Calculated properties

compound; space group; case; method; remark; result; expt.
GaInO₅Zn₂; P6₃/mmc, no. 194; +3% biaxial strain in the (0001) plane; GGA-PBE; -; volume 12.7 Å³ per atom; -
AlGaN₅Sc₃; Cm, no. 8; -; DFT-LDA; doubtful: it includes the strain energy of another functional's geometry; formation energy -1.77 eV per atom; -
HfO₆Si₂; C2/c, no. 15; -; MACE-MPA-0 (machine-learned potential); -; formation energy -3.20 eV per atom; -
NiAl2; Immm; -1.6% biaxial strain in the (001) plane; r²SCAN; -; theoretical band gap 0.00 eV; -
Mg₂STe; P3m1, no. 156; +2% biaxial strain in the (11-20) plane, other dimensions held; GGA-PBEsol; -; lowest optical phonon at the zone centre (negative if imaginary) 62.38 cm⁻¹; -
AlGaN₄Sc₂; R3m, no. 160; at 6 GPa; GGA-PBE; -; hole mass (harmonic mean over directions) 0.666 m_e; -
O₂SnZn; R3m, no. 160; -; GGA-PBE; -; lowest optical phonon at the zone centre (negative if imaginary) 42.14 cm⁻¹; -
HfO₆Sr₂Zr; I4/m, no. 87; -; GGA-PBEsol; -; volume 13.6 Å³ per atom; -
CGeSi₄; Imm2, no. 44; +3% uniaxial strain along [100]; SevenNet-l3i5 (machine-learned potential); doubtful: it relaxed to a cell whose proportions differ from the given one's by over 8%; "energy relative to the unstrained cell 5.458 meV/atom; uniaxial stress, positive in tension 3.398 GPa"; -
tantalum monocarbide; P6₃mc, no. 186; started as P63mc (form 1); PET-OMAD-S (machine-learned potential); -; volume 13.8 Å³ per atom; TaC (Fm-3m): volume = 11.04 Å³/atom (diffraction)
Ag4VO4; I-4; -; GGA-PBEsol; doubtful; density of states within about 0.2 eV of the Fermi level 0.227 states/eV per atom; -
Au₃Pd; I4/mmm, no. 139; +1.5% uniaxial strain along [001]; r²SCAN; -; "density of states within about 0.2 eV of the Fermi level 0.306 states/eV per atom; mean Fermi velocity 9.694 10⁵ m/s; energy relative to the unstrained cell 0.447 meV/atom; uniaxial stress, positive in tension 0.563 GPa"; -
Au₂Sb; P4/nmm, no. 129; -; r²SCAN; -; density of states within about 0.2 eV of the Fermi level 0.425 states/eV per atom; -
La2CoVO6; P4/mmm; -; GGA-PBEsol; -; "density 7.196 g/cm³; mean distance to the nearest neighbour 2.046 Å; lattice constant a 3.827 Å; lattice constant c 7.620 Å; mean distance from the Co site to its 6 nearest neighbours 1.906 Å"; -
CsCu₂I₃; Cmcm, no. 63; -; WC; -; volume 33.3 Å³ per atom; volume = 34.94 Å³/atom (diffraction)
CdGe₂S₅Si; Cm, no. 8; -; GGA-PBE; doubtful: the gap is so narrow that the bands may be inverted; hole mass (harmonic mean over directions) 0.361 m_e; -